DFT results

Calculations on In2Al2PAs3 (P-4m2, No. 115) ((110)-plane biaxial strain: +1%) with rev-vdW-DF2 yield a volume per atom of 26 Å^3/atom.
With DFT-LDA, we obtain for Zr2Pt2GaSb (I-42d, No. 122) a reciprocal of the direction-averaged inverse hole effective mass of 0.608 mₑ.
With SCAN, we obtain for AgAlSiO4 (I-4, No. 82) (remark: doubtful) a reciprocal of the direction-averaged inverse hole effective mass of 4.671 mₑ.
Calculations on cubic CaSiO3 perovskite (uniaxial [001] strain of +2%) with DSH yield a calculated Eg (direct) of 8.171 eV.
Calculations on NiCuAl2 (P-6m2, No. 187) with DFT (PBEsol) yield a B0 of 138 GPa.
Calculations on CdZn5Te6 (R3m, No. 160) with DFT (PBEsol) yield an electron effective mass of 0.08 mₑ.
With HSE06+D3(BJ), we obtain for Ca2GeI6 (R-3m, No. 166) (lattice parameters set to Sr2GeI6 values) a calculated energy band gap of 2.4 eV.
With rVV10, we obtain for NbSnS4 (P2/m, No. 10) (remark: doubtful: the cell and its end members may not have kept one structure) a mixing energy relative to SnS2 and NbS2 in the P-3m1 structure of 45.14 meV per atom.
Calculations on ScAu2Ga4 (R-3m, No. 166) with DFT (PBEsol) yield a volume per atom of 18 Å^3/atom.
With MACE-MPA-0 (machine-learned potential), we obtain for K2B2ZrO6 (R-3m, No. 166) a volume per atom of 14 Å^3/atom. Experimentally, K2B2ZrO6 (R-3m) has a volume of 12.83 Å³/atom (diffraction).
With optB88-vdW, we obtain for pyrochlore Lu2Hf2O7 (Fd-3m, No. 227) a calculated energy band gap of 2.7 eV.
Calculations on Ca4OS3 (Pmn2_1, No. 31) with DD-RSH-CAM yield a calculated Eg (direct) of 4.920 eV.
Calculations on Na2SnGeTe4 (Fmm2, No. 42) with hybrid DFT (HSE06) yield an enthalpy of formation of -0.5 eV atom⁻¹.
Calculations on Mg2SeTe (I-42d) with r²SCANh yield a calculated Eg (direct) of 3.499 eV.
With DFT (PBEsol), we obtain for Sr2SnPbSi (Pm, No. 6) (lattice parameters set to Sr2SnSiGe values) a min. optical phonon freq. at Γ (imag. as negative) of 46.89 cm-1.
With WC+SOC, we obtain for FeGa (Pm-3m, No. 221) (lattice parameters set to FeAl values) a mean density of states in a window of roughly ±0.2 eV centred on EF of 1.144 states/eV per atom, a Fermi velocity averaged over the Fermi surface of 2.782 10⁵ m/s and a maximum atom-resolved spin moment of 0.699 μB.
With vdW-DF-cx, we obtain for BaSrMgIn (F-43m, No. 216) (remark: doubtful: it includes the strain energy of another functional's geometry) an enthalpy of formation of -0.4 eV atom⁻¹.
Calculations on Hf2AlN MAX phase (P6_3/mmc, No. 194) with hybrid DFT (HSE06) (remark: without LO-TO splitting) yield a highest optical phonon frequency at Γ of 544 cm-1.
Calculations on Rb2HfBr6 (I4/m, No. 87) with DFT (r2SCAN) yield an enthalpy of formation of -2.0 eV atom⁻¹.
With DD-RSH-CAM+SOC, we obtain for Sr2LaTaO6 (R-3, No. 148) a calculated Eg (direct) of 6.734 eV.
With PET-MAD-S 1.6 (machine-learned potential), we obtain for AlB2-type TaB2 ((10-10)-plane biaxial strain: +2.4%) (remark: without LO-TO splitting) a highest optical phonon frequency at Γ of 854 cm-1.
Calculations on CdZn2STeSe (C2, No. 5) with hybrid DFT (HSE06) yield a calculated Eg (direct) of 1.837 eV.
Calculations on Zn2ZrO4 (Pbam, No. 55) with DFT (r2SCAN) yield an enthalpy of formation of -2.4 eV atom⁻¹.
With DFT (r2SCAN), we obtain for Zn6S2Te3Se (Cm, No. 8) (remark: doubtful) an average electronic part of the relative permittivity of 6.926 and a static refractive index n(0) averaged over directions of 2.632.
With rVV10, we obtain for MoVS3Se (P3m1) a B0 of 53 GPa.
Calculations on RbK2ScCl6 (R-3, No. 148) (uniaxial [11-20] strain of +1.5%) with DFT (r2SCAN) (remark: without LO-TO splitting) yield a highest optical phonon frequency at Γ of 284 cm-1.
With DFT (PBEsol), we obtain for InGa2AlP4 (R3m, No. 160) (remark: without LO-TO splitting) a highest optical phonon frequency at Γ of 439 cm-1.
Calculations on HfTiSi (P4/nmm, No. 129) with DFT (r2SCAN) yield a basal-plane ρe-ph at 300 K of 27.48 μΩ·cm, a c-axis electron-phonon resistivity at 300 K of 65.20 μΩ·cm, an electron-phonon coupling parameter of 0.443 and a 300 K electron mean free path of 3.724 nm.
Calculations on Cs2SnCl4I2 (I4/mmm, No. 139) with hybrid DFT (HSE06) yield a calculated energy band gap of 2.6 eV.
Calculations on CN (Pnnm, No. 58) with PET-OMat-S (machine-learned potential) yield an enthalpy of formation of 0.3 eV atom⁻¹.
Calculations on Cs2LiInCl6 (P-3m1, No. 164) (uniaxial [1-100] strain of -0.75%) with PET-OMat-S (machine-learned potential) (remark: without LO-TO splitting) yield a highest optical phonon frequency at Γ of 309 cm-1. Measurements on unstrained Cs2LiInCl6 (R-3m) find a highest zone-centre phonon of 321 cm⁻¹ (powder, Raman).
Calculations on TaMo2W3 (P4/mmm, No. 123) with DFT (r2SCAN) yield a room-temperature resistivity of 6 μΩ·cm.